When Mo3RuIrPt (Amm2) (at p = 16 GPa) is calculated with PBEsol, the density of states within about 0.4 eV of the Fermi level is 0.733 states/eV per atom.

We ran rMS-RPBEl on Fe$_8$PtNi (#156) and found that its density of states within about 0.2 eV of the Fermi level is 1.025 states/eV per atom, its spin polarisation near the Fermi level is -68.85 % and its largest spin moment on one atom is 2.864 μB.

We ran PBEsol on Ca7Bi3O2 (I4/mmm) and found that its lowest optical phonon at the zone centre (negative if imaginary) is 43.36 cm⁻¹.

We ran r2SCAN on RhPd2Pt2 (C2/m) and found that its volume is 14.8 Å³/atom.

As measured, unstrained SnNb2O6 (C2/c) has a volume of 12.87 Å³/atom (diffraction). We ran PET-MAD-S 1.6 (machine-learned potential) on foordite tin niobate (+1.5% (001) biaxial strain) and found that its volume is 13.3 Å³/atom.

We ran r2SCAN on MoMnNi$_6$ (#187) and found that its density is 9.190 g/cm³, its mean distance to the nearest neighbour is 2.484 Å, its lattice constant a is 5.050 Å, its lattice constant c is 4.116 Å and its mean distance from the Ni site to its 12 nearest neighbours is 2.520 Å.

We ran r2SCAN on CsAgCdS2 (P2/c) and found that its mean distance from the Cs site to its 6 nearest neighbours is 3.745 Å.

In the lab, Co2B (I4/mcm) shows a net moment of 0.54 μB/atom (at a low temperature, by magnetometry, on a single crystal). We ran SCAN on Co2B (P63/mmc) and found that its magnetic moment is 0.82 μB/atom.

We ran HSE06 on In$_5$AlP$_5$As (#156) (lattice parameters set to Ga$_5$AlP$_5$As values) and found that its calculated smallest direct gap is 1.919 eV.

We ran LDA on Zn$_3$PdGa$_2$Al$_3$ (#189) (remark: doubtful) and found that its density of states within about 0.2 eV of the Fermi level is 0.342 states/eV per atom.

When Ti3VMoN5 (R3m) is calculated with HSE06, the volume is 9.2 Å³/atom.

When KCaHgSb (#215) is calculated with PBEsol (remark: doubtful), the static dielectric constant is 34.8.

We ran WC on Nb8In (I4/mmm) and found that its density of states within about 0.2 eV of the Fermi level is 1.089 states/eV per atom.

We ran PET-OMat-S+D3(BJ) (machine-learned potential) on Ba$_2$TiSnO$_6$ (#123) (P4/mmm chemical order, 33% hetero-pairs) and found that its energy relative to the Fm-3m order is 12.49 meV/atom.

Measurements on ZnAs2 (P21/c) find a formation enthalpy of -7.6 kcal/mol (298 K). When zinc diarsenide (ZnAs$_2$) (#164) is calculated with PET-OMat-S (machine-learned potential), the formation energy is 0.09 eV/atom.

When Ti$_8$NiHg$_3$ (#123) is calculated with PBEsol, the formation energy is -0.20 eV/atom.

We ran PBEsol on Y$_2$Pd$_3$ZnSi$_4$ (#115) and found that its bulk modulus is 136 GPa.

When Y$_6$AgIn$_5$ (#65) is calculated with r2SCAN, the formation energy is -0.59 eV/atom.

We ran HSE03 on WV$_3$O$_8$ (#10) and found that its largest spin moment on one atom is 1.382 μB.

In experiments on YN (Fm-3m), the volume is 14.65 Å³/atom (diffraction). When B1 yttrium nitride is calculated with PBEsol, the volume is 14.2 Å³/atom.

We ran PBEsol+D3 on Ga$_2$AlP$_3$ (#8) (pressurized to 4 GPa) (remark: doubtful) and found that its electron effective mass is 0.28 m_e.

In experiments on unstrained C8H6S2 (P21/c), the volume is 11.96 Å³/atom (173 K, diffraction). When C$_8$H$_6$S$_2$ (#14) (uniaxial strain ∥ [001]: +1.5%) is calculated with PET-OMat-S+D3(BJ) (machine-learned potential), the volume is 11.7 Å³/atom.

When Tl2TeCl4I2 (I4/m) is calculated with vdW-DF3-opt1, the elastic constant C33 is 38.40 GPa, the elastic constant C44 is 9.10 GPa, the Poisson's ratio (Hill average) is 0.308, the longitudinal speed of sound in a polycrystal is 2.339 km/s, the transverse speed of sound in a polycrystal is 1.231 km/s and the elastic Debye temperature is 130.0 K.

We ran r²SCANh on BiSF (#156) and found that its calculated smallest direct gap is 2.302 eV and its median energy of the optical transitions is 5.398 eV.

We ran PET-OMat-S (machine-learned potential) on NbMn$_4$Co (#216) and found that its formation energy is -0.01 eV/atom.

When Cs$_2$AuBi (#63) is calculated with PBEsol, the volume is 42.3 Å³/atom.

When Lu$_2$SSe$_2$ (#71) (uniaxial strain ∥ [001]: -2%) is calculated with mTASK, the calculated band gap is 2.33 eV.

When pyrochlore yttrium zirconate (uniaxial strain ∥ [001]: +2.4%) is calculated with PBEsol, the energy relative to the unstrained cell is 5.846 meV/atom and the uniaxial stress, positive in tension is 6.170 GPa.

When FeCo$_2$Pt$_3$ (#8) is calculated with PBEsol, the density of states within about 0.2 eV of the Fermi level is 1.020 states/eV per atom, the spin polarisation near the Fermi level is -54.79 % and the largest spin moment on one atom is 2.809 μB.

We ran r2SCAN on Y$_5$TiZn$_6$ (#71) and found that its formation energy is -0.32 eV/atom.

We ran PBEsol on Ba$_3$IrO$_6$ (#12) (+1.2% (010) biaxial strain) (remark: doubtful: two programs disagree under PBEsol) and found that its largest spin moment on one atom is 1.513 μB and its energy relative to the unstrained cell is 1.954 meV/atom.

When MgSc$_3$Se (#65) is calculated with WC, the density of states within about 0.2 eV of the Fermi level is 0.849 states/eV per atom.